Simulation summary

1. calcium sulfate [I-42m]: r²SCAN atomic volume 12.5 Å³ per atom [experiment: CaSO4 (Cmcm): volume 12.71 Å³/atom (diffraction)]
2. Cs2NiCl6 [Fm-3m]: DD-r²SCANH with spin-orbit coupling smallest vertical gap relative to the band gap Eg, both from DD-r2SCANH 0.04 eV
3. AgCo(SO4)2 [P-1]: r²SCAN+U magnetization M 0.00 μB per atom
4. Li2PdCl4 [C2/m]: r²SCAN+rVV10 formation energy from the elements -1.49 eV atom⁻¹
5. CaRu2Ge2 [I4/mmm]: r²SCAN magnetization M 0.00 μB per atom
6. Cs6EuTe4 [P-43m]: PBE magnetization M 0.64 μB per atom
7. Fe7Pd [Im-3m]: r²SCAN formation energy from the elements -0.01 eV atom⁻¹
8. Tl5Ag9Te6 [P312]: PBE ρ_calc 7.97 g/cm³, signed distance to the hull of all other phases (positive above) 64 meV atom⁻¹, cohesive energy 2.47 eV atom⁻¹, DOS(EF) 0.19 per eV per atom
9. LiMn3O6 [C2/m]: r²SCAN+U max. atomic moment 3.35 μB, μ0M 0.00 T, ferromagnetic stabilization energy relative to the lowest competing magnetic order -10 meV per magnetic atom
10. Laves phase KBi2: PBEsol room-temperature resistivity 26.9 micro-ohm cm
11. MnSnO2 [Cc]: r²SCAN+U atomic volume 15.8 Å³ per atom
12. Ba2BiSbO6 [C2/m]: r²SCAN formation energy from the elements -2.24 eV atom⁻¹
13. BiRhS [P213]: r²SCAN magnetization M 0.00 μB per atom
14. CsCuF4 [P4/mmm]: PBE ρ_calc 4.50 g/cm³, signed distance to the hull of all other phases (positive above) 26 meV atom⁻¹, cohesive energy 3.40 eV atom⁻¹
15. Y5Mo2O12 [C2/m]: r²SCAN max. atomic moment 0.22 μB, μ0M 0.00 T, ferromagnetic stabilization energy relative to the lowest competing magnetic order -3 meV per magnetic atom
16. La2MnRhO6 [P21/c]: r²SCAN+U atomic volume 12.3 Å³ per atom
17. MnV4O5 [P-1]: r²SCAN+U formation energy from the elements -2.09 eV atom⁻¹
18. Cs2TlGaF6 [Fm-3m]: HSE06 calculated band-gap energy 6.23 eV
19. YAc2O4(N3) [Cmmm]: r²SCANh atomic volume 16.7 Å³ per atom
20. V2Mn4AlSi [P4/mmm]: r²SCAN formation energy from the elements -0.36 eV atom⁻¹
21. ScSeBr [Pmmn]: r²SCAN+rVV10 magnetization M 0.00 μB per atom
22. BaAgAl2Sn [P4/nmm]: r²SCAN+rVV10 atomic volume 25.0 Å³ per atom
23. NaBaAs [P63/mmc]: HSEsol calculated lowest direct bandgap 1.30 eV, ρ_calc 4.44 g/cm³, signed distance to the hull of all other phases (positive above) 56 meV atom⁻¹
24. LaRhS3 [Pnma]: DD-r²SCANH with spin-orbit coupling calculated band-gap energy 1.26 eV